First-principles data

LiAg3Cl4 in P-43m; optB88-vdW (remark: without LO-TO splitting); highest optical phonon frequency at Γ 362 cm-1
cubic V4CN3 in Pm-3m, -1.2% uniaxial strain parallel to [001]; PBEsol (remark: doubtful); E(ε) − E(0) 2.918 meV/atom
trigonal Cd6SeTe5 in P-3m1; PBE; ΔEf -0.31 eV atom⁻¹
GeSb2Te4, sheet; PBE0@PBE; computed min. direct gap 1.366 eV
B2 NiGa in Pm-3m; PBE; compression modulus 148 GPa
orthorhombic Mg2CdWTe6 in Imm2; PBEsol (remark: doubtful); DOS within ~0.2 eV of EF 0.207 states/eV per atom
Cu2NiSe3 in P-6m2, at 4.5 GPa; r2SCAN; DOS within ~0.4 eV of EF 0.556 states/eV per atom; DOS spin polarization near EF -32.87 %; largest local magnetic moment (spin contribution) 0.686 Bohr magnetons
InGaAlP3 in Cm, -0.5% uniaxial strain along [010]; PET-MAD-S 1.6 (machine-learned potential); E(ε) − E(0) 0.199 meV/atom; σ_uniaxial (tensile > 0) -0.562 GPa
orthorhombic tellurium in Pmma; PBEsol; compression modulus 52 GPa [measured: Te (P3121): bulk modulus = 23 GPa (298 K, isothermal)]
orthorhombic MnFe2Pd4Ni5 in Pmm2; WC; DOS within ~0.4 eV of EF 0.809 states/eV per atom; DOS spin polarization near EF -42.17 %; largest local magnetic moment (spin contribution) 3.329 Bohr magnetons
MgCdTe2 in P-4m2; PBEsol (remark: doubtful: the differences between the cells may be largely numerical noise or rounding; without LO-TO splitting); highest optical phonon frequency at Γ 266 cm-1
orthorhombic SrSnS3 in Pnma, +3% uniaxial strain parallel to [100]; PBEsol; computed electronic band gap 0.82 eV
CuZnSe2 in R3m; PET-OMat-S (machine-learned potential); cell volume per atom 22.1 Å3/atom
trigonal InGa2BAs4 in P3m1; r2SCAN; cell volume per atom 21.8 Å3/atom
monoclinic TiTaNbC3 in Pm, shear strain of +4.5% between the [001] and [100] directions; r2SCAN; nearest-neighbor distance averaged over all atoms 2.183 Å; shortest bond length from Ti to its first coordination sphere 2.171 Å; first-shell Ti bond distance (max.) 2.275 Å
orthorhombic HfSi2O6 in C222, using the TiSi2O6 cell parameters; GLLB-SC; computed electronic band gap 9.21 eV
CuCaP in P-62m; PBEsol; c44 60.93 GPa; polycrystalline Poisson's ratio ν (Hill average) 0.262; speed of sound (longitudinal, polycrystalline) 5.787 km s⁻¹; transverse wave speed cT in a polycrystalline solid 3.285 km s⁻¹; θD from the mean sound velocity 424.2 K
alpha-beryllium sulfate, -1% uniaxial strain parallel to [110]; PBEsol; low-frequency dielectric constant 4.4
t-hafnium oxide; rVV10; cell volume per atom 11.4 Å3/atom [measured: HfO2 (P21/c): volume = 11.53 Å³/atom (diffraction)]
AlBNSb in P-6m2; PBE+D3(BJ) (remark: doubtful; without LO-TO splitting); highest optical phonon frequency at Γ 940 cm-1
tetragonal Sr3ZrHf2O9 in P4/mmm, -2.25% equibiaxial strain in (110); PBEsol; E(ε) − E(0) 15.64 meV/atom; average in-plane stress (σxx + σyy)/2 (tensile > 0) -8.135 GPa
tetragonal HfSn3S8 in P-4m2; PBE+D3(BJ); cell volume per atom 22.1 Å3/atom
monoclinic HfPdTe4 in P2/m; rVV10; cell volume per atom 29.3 Å3/atom
orthorhombic KScPb2O6 in Amm2, pressurized to 4 GPa; LAK (remark: doubtful: the gap is so narrow that the bands may be crossed or inverted); computed min. direct gap 0.821 eV
orthorhombic MnCrNiO4 in Cmcm; r2SCAN; largest local magnetic moment (spin contribution) 4.480 Bohr magnetons
tetragonal GaInAl2N4 in P4/mmm; AM05 (remark: doubtful); harmonic mean of the directional hole effective masses 0.436 m₀
orthorhombic CoFe in Cmmm, +4.5% strain along [100], no Poisson relaxation; PBE; DOS within ~0.2 eV of EF 0.877 states/eV per atom; average electron speed at the Fermi level 3.688 10⁵ m/s; DOS spin polarization near EF -65.33 %; largest local magnetic moment (spin contribution) 2.632 Bohr magnetons [measured: unstrained Fe0.5Co0.5 (B2, Pm-3m): ordered moment = 3 μB (for Fe, ordered alloy, approximate value, polarised neutron diffraction)]
wurtzite CdS in P63mc, -0.75% biaxial strain in the (0001) plane; Stillinger-Weber (force field); cell volume per atom 24.6 Å3/atom [measured: unstrained CdS (P63mc): volume = 25.12 Å³/atom (diffraction)]
monoclinic CoNi2GeSi2 in Pm; PET-OMat-S (machine-learned potential); lowest zone-center optical phonon frequency (negative if imaginary) 117.8 cm-1
cubic BaPtBi in P213; PBE; polycrystalline shear modulus in the Voigt-Reuss-Hill approximation 11.96 GPa; Young's modulus (Voigt–Reuss–Hill average) 32.92 GPa; c11 61.78 GPa; c12 35.43 GPa; c44 11.22 GPa; polycrystalline Poisson's ratio ν (Hill average) 0.376
GePN3 in Amm2, on the lattice of SnPN3; PBE0@PBE; computed min. direct gap 2.432 eV
tetragonal manganese tantalate in P42/mnm; PBE+U; largest local magnetic moment (spin contribution) 4.610 Bohr magnetons